| Crystal | Symmetry | System | lab value | Theory | Remark | Result |
|---|---|---|---|---|---|---|
| tetragonal YHf₂NbO₈ | I4̄ | constrained to the ScHf₂NbO₈ lattice | - | TPSSh | - | calculated smallest direct gap 4.656 eV |
| ZrTiSi2 | P21/m | - | - | SevenNet-l3i5 (machine-learned potential) | - | volume 17 Å³/atom |
| YAgSe2 | C2/m | -1% biaxial strain in the (010) plane | - | r2SCAN meta-GGA | - | volume 26 Å³/atom |
| cubic MgNbCuNi | F4̄3m | - | - | DFT-LDA | - | density of states within about 0.2 eV of the Fermi level 0.427 states/eV per atom; mean Fermi velocity 2.818 10⁵ m/s |
| hexagonal BaAuO₂ | P6₃/mmc | - | - | r2SCAN meta-GGA | - | formation energy -1.5 eV/atom |
| tetragonal La₅YAl₂C₂ | I4/mmm | - | - | GGA-PBEsol | doubtful: the cell and its end members may not have kept one structure | energy of mixing from Y3AlC and La3AlC in the Pm-3m structure 15.65 meV/atom |
| MgZrIrIn | F-43m | - | - | LAK | - | hole mass (harmonic mean over directions) 0.545 m_e |
| rhombohedral K₂MoBr₆ | R3̄ | - | - | r2SCAN meta-GGA | - | magnetic moment 0.2 μB/atom |
| orthorhombic Hf₃Pd₃Cu₂AuIn₃ | Imm2 | - | - | GGA-PBEsol | - | bulk modulus 152 GPa |
| tetragonal MgTe | P4₂/mnm | under 1 GPa pressure | MgTe (F-43m) at ambient pressure: band gap 3.6 eV | optB88-vdW | - | calculated smallest direct gap 2.182 eV |
| rhombohedral BaPdZn₂ | R3̄m | - | - | GGA-PBEsol | - | lowest optical phonon at the zone centre (negative if imaginary) 52.74 cm⁻¹ |
| Na6OTe2 | Fm-3m | - | - | N12 | - | calculated band gap 0.4 eV |